Computed values

Task: estimate the PBEsol result for ordered In0.5Ga0.25Al0.25Sb in Pmm2.
Answer: cell length a 4.468 Å, cell parameter along the b axis 8.938 Å and c-axis lattice parameter 6.336 Å

Task: estimate the LDA result for a sheet of α-tin selenide (3 layers).
Answer: electron affinity (EA) 3.94 eV
Experiment gives SnSe (orthorhombic (GeS-type, Pnma)) an electron affinity of 4.03 eV ((100) face, photoemission plus optical absorption).

Q: What does optB86b-vdW give for β-nickel monoaluminide (110) (8.1 Å film)?
A: The density of states N(E) averaged over approximately E_F ± 0.2 eV is 0.489 states/eV per atom.

Q: What does r²SCAN+rVV10 give for SrZrO2 in R3m (remark: doubtful)?
A: The directionally averaged hole effective mass (harmonic mean) is 1.389 m0.

Q: What does PBE give for Ni3Fe (100) in I4/mmm (3.5 Å film)?
A: The surface energy γ is 2.25 J m-2.

Q: What does TPSS give for ordered Zr0.5Ti0.5W6 in Cmmm?
A: The density of states N(E) averaged over approximately E_F ± 0.4 eV is 0.586 states/eV per atom.

Q: What does Stillinger-Weber (force field) give for ordered CdS0.2Se0.8 in Imm2?
A: The G_Hill is 33.04 GPa, the Young's modulus (Voigt–Reuss–Hill average) is 82.57 GPa, the Poisson's ratio ν_H in the Hill approximation is 0.250, the speed of sound (longitudinal, polycrystalline) is 4.213 km s⁻¹, the isotropic aggregate V_S is 2.434 km s⁻¹ and the elastic Debye temperature θ_D is 267.8 K.

Task: estimate the rVV10 result for ordered Sn0.5Ge0.5Bi2Te4 in P-1.
Answer: cell length a 4.471 Å, cell parameter along the b axis 7.757 Å, c-axis lattice parameter 14.28 Å, ρ_calc 6.984 g/cm3, average nearest-neighbor distance ⟨d_NN⟩ 3.109 Å and mean interlayer d-spacing 14.04 Å

Q: What does PBE give for the (111) surface of Co in Fm-3m (6.1 Å film)?
A: The magnetization M is 1.75 μ_B/atom.

Task: estimate the HSE06@PBE result for B3N2P (100) in Imm2 (6.9 Å film).
Answer: calculated minimum vertical band gap 2.772 eV

Q: What does PBEsol give for InGaAlN3 (010) in Cm (9.7 Å film)?
A: The surface energy γ is 1.82 J m-2.

Task: estimate the PBE result for delta′-dititanium nitride.
Answer: cell length a 4.146 Å and c-axis lattice parameter 8.872 Å
In the lab, Ti2N (I41/amd) shows a = 4.14, c = 8.805 Å (δ', 298 K, nominal composition, outside single-phase range).

Task: estimate the PBEsol result for PbSnS2 (010) in Amm2 (6.1 Å film).
Answer: valence band maximum below the vacuum level 4.76 eV

Q: What does r2SCAN give for CsCl-type VFe (110) (6.0 Å film) (remark: doubtful)?
A: The vacuum work function is 4.55 eV.

Q: What does PBEsol+U give for cubic potassium manganese fluoride?
A: The largest atomic spin magnetic moment is 4.526 μ_B.
Experimentally, it has an ordered moment of 5 μB (perovskite, for Mn).

Task: estimate the r2SCAN result for Cd5ZnSe3Te3 in Cm.
Answer: average electron effective mass 0.10 m0

Task: estimate the PBE result for a sheet of Sn6MgZnO8 (remark: doubtful).
Answer: valence band maximum below the vacuum level 4.86 eV

Q: What does PBEsol give for TiNbO4 in I-4m2?
A: The ΔH_f is -2.88 eV atom⁻¹.

Q: What does PBE give for a neutral Al vacancy in Ga2AlAs3 in P3m1 (24-atom cell)?
A: The average displacement of first-nearest-neighbor atoms away from the defect site is -0.161 Å and the displacement d_max of the most displaced host atom is 0.249 Å.

Task: estimate the PBE result for ordered Ca0.5Sr0.5O2 (100) in I422 (12.1 Å film).
Answer: electron affinity (EA) 1.35 eV

Q: What does LDA give for ZrLiSiAs in P4/nmm?
A: The density of states N(E) averaged over approximately E_F ± 0.2 eV is 0.196 states/eV per atom.

Task: estimate the PBE result for ordered Ba0.75Ca0.25FCl in I4mm.
Answer: max. Γ phonon freq. (computed cell) 317.0 cm⁻¹ and alloy formation enthalpy from the P4/nmm parent compounds CaFCl and BaFCl 20.69 meV atom⁻¹

Task: estimate the AM05 result for Hf substituting for Sb (site 1 of 2) in GeBi2Sb2Te7 in P3m1 (1 in 6) (remark: doubtful: it includes the strain energy of another functional's geometry).
Answer: substitutional energy -0.87 eV

Q: What does HSE06@PBE give for HInO2 (100) in Pmn21 (6.6 Å film)?
A: The calculated minimum vertical band gap is 3.386 eV.
Experiment gives HInO2 (Pmn21) an optical gap of 3.7 eV (at an unstated temperature, by diffuse reflectance, on a powder).

Q: What does PW91 give for the (010) surface of TiAl2 in Cmmm (12.1 Å film)?
A: The density of states N(E) averaged over approximately E_F ± 0.2 eV is 0.484 states/eV per atom.

Task: estimate the PBE result for a neutral Ti-on-Zr antisite in TiZrN2 in R-3m (28-atom cell).
Answer: average displacement of first-nearest-neighbor atoms away from the defect site -0.049 Å and displacement d_max of the most displaced host atom 0.051 Å

Task: estimate the PBE result for Zr2TiMoSi8 in P2.
Answer: ΔH_f -0.51 eV atom⁻¹

Task: estimate the WC result for a N_{O} center (next to 2 Ta) in K2TaSbO6 in P4/mmm (16.7% N).
Answer: total magnetic moment per cell 1 μ_B and largest atomic spin magnetic moment 0.543 μ_B

Q: What does LDA give for BeSnAs2 in R3m (remark: doubtful)?
A: The density of states N(E) averaged over approximately E_F ± 0.2 eV is 0.026 states/eV per atom.

Task: estimate the r2SCAN result for a Ta_{Nb} center in NbWAl10 in P312 (1 in 4) (remark: doubtful: it includes the strain energy of another functional's geometry).
Answer: substitutional energy 0.30 eV

Task: estimate the PBE+D3(BJ) result for the (11-20) surface of Cd2PI in P3m1 (8.7 Å film) (remark: doubtful: it includes the strain energy of another functional's geometry).
Answer: surface energy γ 0.34 J m-2

Task: estimate the PBE result for the (100) surface of orthorhombic PtSi in Pnma (8.4 Å film).
Answer: vacuum work function 5.02 eV
In the lab, PtSi (Pnma) shows a work function of 4.97 eV.